CHGNet 0.3.0 (machine-learned potential) predicts that rocksalt indium nitride (Fm-3m) (same cell size and shape as ScN) has a longitudinal speed of sound in a polycrystal of 6.680 km/s, a transverse speed of sound in a polycrystal of 2.592 km/s and an elastic Debye temperature of 386.9 K. In the lab, unstrained InN (P63mc) shows a Debye temperature of 660 K (calorimetric, fit over narrow temperature range, heat capacity Debye fit).
rev-vdW-DF2 predicts that carbon (C) (Fd-3m) has a longitudinal speed of sound in a polycrystal of 17.89 km/s, a transverse speed of sound in a polycrystal of 12.13 km/s and an elastic Debye temperature of 2208 K. When it is measured, the longitudinal speed of sound is 18200 m/s, or 18.2 km/s (diamond, natural diamond), the transverse speed of sound is 12300 m/s (diamond) and the Debye temperature is 1860 K (diamond, approximate value).
r2SCAN gives L10 FeNi (P4/mmm) a longitudinal speed of sound in a polycrystal of 5.904 km/s, a transverse speed of sound in a polycrystal of 3.036 km/s and an elastic Debye temperature of 452.9 K. Experimentally, FeNi (alloy, Fm-3m) has a Debye temperature of 419 K (from elastic constants, from low-temperature single-crystal elastic constants).
PBEsol predicts that hafnium nitride (HfN) (P6₃mc) has a longitudinal speed of sound in a polycrystal of 4.784 km/s, a transverse speed of sound in a polycrystal of 1.904 km/s and an elastic Debye temperature of 264.2 K. When HfN (NaCl type, Fm-3m) is measured, the Debye temperature is 291 K (298 K, diffraction, X-ray Debye-Waller factors).
PET-OMat-S (machine-learned potential) predicts that tetramanganese nitride (Mn₄N) (Pm-3m) has a longitudinal speed of sound in a polycrystal of 6.941 km/s, a transverse speed of sound in a polycrystal of 4.061 km/s and an elastic Debye temperature of 611.8 K.
PET-OMat-S (machine-learned potential) gives rocksalt niobium carbide a longitudinal speed of sound in a polycrystal of 7.963 km/s, a transverse speed of sound in a polycrystal of 4.434 km/s and an elastic Debye temperature of 652.6 K. As measured, it has a Debye temperature of 740 K (NaCl type, from elastic constants).
PET-OMat-S (machine-learned potential) predicts that Mo₃Ni (Pm-3m) has a longitudinal speed of sound in a polycrystal of 5.309 km/s, a transverse speed of sound in a polycrystal of 2.156 km/s and an elastic Debye temperature of 298.4 K.
PET-OMat-S (machine-learned potential) predicts that B2 NiAl (Pm-3m) has a longitudinal speed of sound in a polycrystal of 6.571 km/s, a transverse speed of sound in a polycrystal of 3.523 km/s and an elastic Debye temperature of 511.4 K.
SevenNet-0 (machine-learned potential) predicts that CsTlI₃ (Pm-3m) has a longitudinal speed of sound in a polycrystal of 1.736 km/s, a transverse speed of sound in a polycrystal of 0.737 km/s and an elastic Debye temperature of 67.63 K.
MACE-MPA-0 (machine-learned potential) gives In4Si3O12 (I-43d) a longitudinal speed of sound in a polycrystal of 4.879 km/s, a transverse speed of sound in a polycrystal of 2.610 km/s and an elastic Debye temperature of 369.1 K.
PET-OMAD-S (machine-learned potential) predicts that cadmium telluride (CdTe) has a longitudinal speed of sound in a polycrystal of 3.170 km/s, a transverse speed of sound in a polycrystal of 1.514 km/s and an elastic Debye temperature of 156.0 K. In the lab, CdTe (F-43m) shows a longitudinal speed of sound of 3.35 km/s (zincblende), a transverse speed of sound of 1.7 km/s (zincblende, 300 K) and a Debye temperature of 162 K (cubic, 300 K).
PBE predicts that 2H-silicon carbide has a longitudinal speed of sound in a polycrystal of 12.03 km/s, a transverse speed of sound in a polycrystal of 7.622 km/s and an elastic Debye temperature of 1140 K. When SiC (3C, F-43m) is measured, the Debye temperature is 1200 K (300 K). When SiC (phase not stated) is measured, the longitudinal speed of sound is 11400 m/s (ceramic, sintered plate, average of nine points, ultrasonic pulse-echo) and the transverse speed of sound is 7.27 km/s (approximate).
MACE-MPA-0 (machine-learned potential) gives cubic strontium titanate (Pm-3m) a longitudinal speed of sound in a polycrystal of 8.003 km/s, a transverse speed of sound in a polycrystal of 4.668 km/s and an elastic Debye temperature of 668.4 K. In the lab, it shows a longitudinal speed of sound of 8.029 km/s (perovskite, 298 K, Hill average of single-crystal elastic constants, ultrasonic pulse), a transverse speed of sound of 4.77 km/s (perovskite, isotropic aggregate) and a Debye temperature of 433 K (oxygen-deficient, n-type).
SevenNet-0 (machine-learned potential) predicts that cubic BaF2 (Fm-3m) has a longitudinal speed of sound in a polycrystal of 4.543 km/s, a transverse speed of sound in a polycrystal of 2.361 km/s and an elastic Debye temperature of 287.1 K. As measured, it has a longitudinal speed of sound of 4.35 km/s (fluorite, polycrystal), a transverse speed of sound of 2.284 km/s (fluorite, 298 K, Hill average, pulse superposition) and a Debye temperature of 282 K (from elastic constants, ultrasonic elastic constants at low temperature).
MACE-MPA-0 (machine-learned potential) predicts that YHg (Pm-3m) has a longitudinal speed of sound in a polycrystal of 3.189 km/s, a transverse speed of sound in a polycrystal of 1.597 km/s and an elastic Debye temperature of 180.2 K.
PET-OMat-S (machine-learned potential) predicts that Ti₄CN₃ (Pm-3m) has a longitudinal speed of sound in a polycrystal of 9.751 km/s, a transverse speed of sound in a polycrystal of 5.774 km/s and an elastic Debye temperature of 891.4 K.